According to vdW-DF-cx, SbTe2 in P-3m1 has an atomic volume of 31.1 Å^3/atom. At the r²SCAN+rVV10 level, tetragonal In4GeSb2Te in I-42m, No. 121 shows a bulk modulus of 45 GPa. At the DD-r²SCANH with spin-orbit coupling level, AgMg2InSe4 in Pmn21 shows a calculated energy gap of 2.70 eV. According to r²SCAN+rVV10, the tetragonal AgAlSiSe4 (1 0 0) surface in I-4, No. 82 has an ionisation energy of 6.12 eV. According to PBE0, Pb8Ge7SiF48 in P-1 has a net magnetization of 0.00 μB per atom. At the r2SCAN level, tetragonal Ag2InBSe4 in I-4, No. 82 shows a r2SCAN electronic dielectric constant of 8.18. According to r²SCAN+U, the orthorhombic BaV6O11 (1 1 0) surface in Cmcm, No. 63 (remark: with the H2O split) has a ΔE_ads(H2O) at a metal/metalloid cation site of -1.65 eV and an adsorption energy difference (H2O minus NH3) at a metal or metalloid cation site of -0.27 eV. According to r2SCAN, the monoclinic Pb16Tm7ScSb8O48 (1 1 -1) surface in C2, No. 5 has a surface energy per unit area of 0.84 J/m^2. According to r2SCAN, triclinic Mg4HfN4 in P-1, No. 2 has a density ρ of 4.83 g/cm^3, an energy relative to competing phases of 113 meV atom⁻¹ and a cohesive energy of 4.74 eV per atom. At the DD-r²SCANH with spin-orbit coupling level, orthorhombic Ba2MgAsP in Cmc2_1, No. 36 shows a calculated energy gap of 1.87 eV. At the r²SCAN+rVV10 level, tetragonal HfGeS in P4/nmm, No. 129 shows a net magnetization of 0.00 μB per atom. According to r2SCAN, wurtz-kesterite Li2ZnSnSe4 has a bulk modulus of 35 GPa. At the HSE06 level, hexagonal TbBr3 (terbium(III) bromide) in P6_3/mmc, No. 194 (remark: 4f levels left out) shows a calculated energy gap of 3.64 eV. According to r2SCAN, hexagonal BaAg3Ga2 in P6/mmm, No. 191 has an elastic shear modulus of 12 GPa and an elastic modulus of 33 GPa. At the r2SCAN level, the (001) surface of CsNaTe in P4/nmm shows an ionisation energy of 3.01 eV. According to r2SCAN, monoclinic Sc2FeC2 in C2/m, No. 12 has a density ρ of 4.22 g/cm^3, an energy relative to competing phases of 32 meV atom⁻¹, a cohesive energy of 6.04 eV per atom and a Fermi-level density of states of 0.35 per eV per atom. At the r²SCAN+rVV10 level, cubic MnNi7 in Fm-3m, No. 225 shows a bulk modulus of 212 GPa. At the r2SCAN level, the (131) surface of Ti3ON in C2/m shows a surface energy per unit area of 1.58 J/m^2. At the HSE06 level, trigonal Bi4GeTe7 in P-3m1, No. 164 shows a calculated Eg^dir of 1.01 eV and a bandgap calculated with spin–orbit coupling (SOC) of 0.00 eV. When it is measured, the band gap is 0.17 eV (layered, alternating Bi2Te3 quintuple and GeBi2Te4 septuple layers, PbBi4Te7 type, single crystal, 23 K, ARPES) and the band gap is 0.21 eV (powder, temperature dependence of resistivity in the intrinsic region). At the r2SCAN level, the tetragonal Sc2BiO (0 0 1) surface in P4/nmm, No. 129 shows a workfunction of 3.23 eV. According to RPA, on RPBE's structures, the tetragonal LaNiRuGe2 (0 0 1) surface in I-4m2, No. 119 has a CO adsorption energy (RPA) of -0.42 eV. At the r2SCAN level, Ti8Nb4Ge8H in Pm (no spin) shows a density ρ of 6.83 g/cm^3, a cohesive energy of 5.28 eV per atom and a Fermi-level density of states of 0.323 per eV per atom. At the r²SCANh level, chalcopyrite CdSnAs2 in I-42d shows an atomic volume of 28.1 Å^3/atom. At the r2SCAN level, KSnO2 in P-1 shows a net magnetization of 0.00 μB per atom. According to r2SCAN, the orthorhombic ScAlN2 (1 2 0) surface in Pna2_1, No. 33 has a surface energy per unit area of 1.91 J/m^2. At the r2SCAN level, orthorhombic V5SiC2 in Immm, No. 71 shows a bulk modulus of 245 GPa. According to r²SCAN+rVV10, monoclinic AuGe2As3 in Cc, No. 9 has a density ρ of 6.70 g/cm^3, an energy relative to competing phases of 109 meV atom⁻¹, a cohesive energy of 3.50 eV per atom and a Fermi-level density of states of 0.09 per eV per atom. At the r²SCAN+rVV10 level, tetragonal Tb4P3S in I4/mmm, No. 139 shows a density ρ of 7.05 g/cm^3, an energy relative to competing phases of -1 meV atom⁻¹ and a Fermi-level density of states of 0.19 per eV per atom. According to r²SCAN, quasi-harmonic to first order, MgHf3N4 in Pm-3m has an αV/3 at 300 K (r2SCAN) of 6.4 ppm/K, a mean linear CTE (300–1000 K, r2SCAN) of 7.6 ppm/K, a mode-averaged Grüneisen parameter at 300 K calculated with the r²SCAN functional of 1.70 and an isochoric temperature derivative of pressure at 300 K from r2SCAN of 4.85 MPa/K. According to r2SCAN, cubic MgCr2Se4 in Fd-3m, No. 227 has an elastic shear modulus of 29 GPa and an elastic modulus of 77 GPa. According to r²SCAN+rVV10, the (021) surface of LiGe2As3 in Cc has a surface energy per unit area of 0.65 J/m^2. According to r2SCAN, the tetragonal Ir2ZnSi (1 0 2) surface in P4/mmm, No. 123 (remark: on (102), O next to Si, H to Ir) has a H2O dissociation barrier relative to the adsorbed molecule at the r2SCAN level of 0.55 eV, a ΔE‡_diss from H2O(g) (r²SCAN) of 0.17 eV, a final-state energy for H2O dissociation onto adjacent sites (r2SCAN) of -1.16 eV and a transition-state energy ETS for dissociative adsorption of H2O (r²SCAN) of 0.174 eV.